DFT results

We ran PBE on Nb1 P1 in P6̄m2 (remark: doubtful) and found that its basal-plane Drude plasma energy ħω_p is 1.887 eV.
We ran PBEsol on hcp Co and found that its basal-plane Drude plasma energy ħω_p is 6.119 eV, its ω_p ∥ c is 6.805 eV, its product of resistivity and electron mean free path, averaged over directions is 6.034 10⁻¹⁶ Ω m², its (ρλ)_ab is 7.054 10⁻¹⁶ Ω m², its ρ_0λ along c is 4.680 10⁻¹⁶ Ω m² and its Poisson's ratio from the Hill-averaged bulk and shear moduli is 0.287. As measured, it has a plasma energy of 3.97 eV (Drude fit by eye to infrared optical constants) and a Poisson's ratio of 0.32 (single crystal, Voigt-Reuss average of measured single-crystal constants). As measured, Co (P63/mmc) has a product of resistivity and mean free path of 12.2 10⁻¹⁶ Ω m² (film, by Fuchs' model, Fuchs-Sondheimer fit of resistivity against thickness).
When Co3 Cu1 in P4/mmm is calculated with PBEsol, the basal-plane Drude plasma energy ħω_p is 6.393 eV, the ω_p ∥ c is 5.900 eV, the product of resistivity and electron mean free path, averaged over directions is 6.326 10⁻¹⁶ Ω m², the (ρλ)_ab is 5.735 10⁻¹⁶ Ω m², the ρ_0λ along c is 7.969 10⁻¹⁶ Ω m² and the Poisson's ratio from the Hill-averaged bulk and shear moduli is 0.317.
We ran PBEsol on Al1 Co1 Cu1 in P3m1 and found that its basal-plane Drude plasma energy ħω_p is 4.634 eV, its ω_p ∥ c is 5.255 eV, its product of resistivity and electron mean free path, averaged over directions is 9.340 10⁻¹⁶ Ω m², its (ρλ)_ab is 8.618 10⁻¹⁶ Ω m², its ρ_0λ along c is 11.22 10⁻¹⁶ Ω m² and its Poisson's ratio from the Hill-averaged bulk and shear moduli is 0.325.
When Cu1 Ni1 in P4/mmm (on the lattice of AuCu) is calculated with PBE, the basal-plane Drude plasma energy ħω_p is 4.807 eV, the ω_p ∥ c is 4.788 eV, the product of resistivity and electron mean free path, averaged over directions is 7.917 10⁻¹⁶ Ω m², the (ρλ)_ab is 7.640 10⁻¹⁶ Ω m², the ρ_0λ along c is 8.536 10⁻¹⁶ Ω m² and the Poisson's ratio from the Hill-averaged bulk and shear moduli is 0.207.
We ran PBEsol on Ga2 H2 Sr1 in P3̄m1 (remark: doubtful) and found that its basal-plane Drude plasma energy ħω_p is 1.793 eV, its ω_p ∥ c is 1.624 eV and its ρ_0λ along c is 107.7 10⁻¹⁶ Ω m².